Simulation summary

formula & symmetry & case & theory & result & measured \\
\hline
MoN$_{2}$Nb & No. 194 & - & GGA-PBE & near-Fermi-level density of states (DOS, window half-width ≈ 0.2 eV) 0.353 states/eV per atom & - \\
MoS$_{4}$Sn & No. 65 & - & GGA-PBE & near-Fermi-level density of states (DOS, window half-width ≈ 0.2 eV) 0.584 states/eV per atom & - \\
Ru & No. 229 & - & GGA-PBE & near-Fermi-level density of states (DOS, window half-width ≈ 0.2 eV) 1.910 states/eV per atom; Fermi-surface average of v$_{F}$ 3.782 10⁵ m/s & - \\
IrPtSi$_{2}$ & No. 26 & - & LDA & near-Fermi-level density of states (DOS, window half-width ≈ 0.2 eV) 0.152 states/eV per atom & - \\
rock-salt GaTe & - & - & optB88-vdW & near-Fermi-level density of states (DOS, window half-width ≈ 0.2 eV) 0.452 states/eV per atom & - \\
Ru2Co3Ni3 & P-4m2 & - & r²SCAN & near-Fermi-level density of states (DOS, window half-width ≈ 0.2 eV) 0.709 states/eV per atom; spin polarisation near the Fermi level -17.94 %; largest atomic spin magnetic moment 1.900 μ_B & - \\
GdN & Fm-3m & at 12 GPa & r²SCAN & near-Fermi-level density of states (DOS, window half-width ≈ 0.2 eV) 0.036 states/eV per atom; spin polarisation near the Fermi level 98.54 %; largest atomic spin magnetic moment 6.790 μ_B & GdN (Fm-3m): ordered moment 7 μB (film, 79.4 nm, for Gd, SQUID saturation magnetisation) \\
Fe2Co2N & P4/mmm & +1.6% biaxial strain in the (001) plane & LDA & near-Fermi-level density of states (DOS, window half-width ≈ 0.2 eV) 1.045 states/eV per atom; spin polarisation near the Fermi level -27.07 %; largest atomic spin magnetic moment 2.267 μ_B & - \\
C$_{2}$Ge$_{2}$PbSi$_{3}$ & No. 35 & -3% uniaxial deformation along [001] & LAK & near-Fermi-level density of states (DOS, window half-width ≈ 0.2 eV) 0.253 states/eV per atom & - \\
2H-Ag & - & - & GGA-PBEsol & near-Fermi-level density of states (DOS, window half-width ≈ 0.2 eV) 0.281 states/eV per atom; Fermi-surface average of v$_{F}$ 13.28 10⁵ m/s & - \\
CHf$_{4}$N$_{4}$Zr & No. 160 & - & GGA-PBEsol & near-Fermi-level density of states (DOS, window half-width ≈ 0.2 eV) 0.290 states/eV per atom & - \\
PbSiCSn & Pmm2 & -1% uniaxial strain along [010] & r2SCAN+rVV10 & near-Fermi-level density of states (DOS, window half-width ≈ 0.2 eV) 0.243 states/eV per atom; Fermi-surface average of v$_{F}$ 9.564 10⁵ m/s & - \\
FeS$_{2}$Se$_{2}$Ti$_{2}$ & No. 12 & - & GGA-PBEsol & near-Fermi-level density of states (DOS, window half-width ≈ 0.2 eV) 0.557 states/eV per atom & - \\
β-Ti & - & - & LDA & near-Fermi-level density of states (DOS, window half-width ≈ 0.2 eV) 2.012 states/eV per atom; Fermi-surface average of v$_{F}$ 3.254 10⁵ m/s & - \\
Cu2BiSb & P-6m2 & -3% biaxial strain in the (0001) plane, other dimensions held & GGA-PBE & near-Fermi-level density of states (DOS, window half-width ≈ 0.2 eV) 0.399 states/eV per atom; Fermi-surface average of v$_{F}$ 8.152 10⁵ m/s & - \\
IrO$_{4}$Ti & No. 65 & +5.4% shear, axes [010] and [100] & GGA-PBE & near-Fermi-level density of states (DOS, window half-width ≈ 0.2 eV) 0.398 states/eV per atom; energy relative to the unstrained structure 3.604 meV/atom; shear component of the stress tensor 1.974 GPa & - \\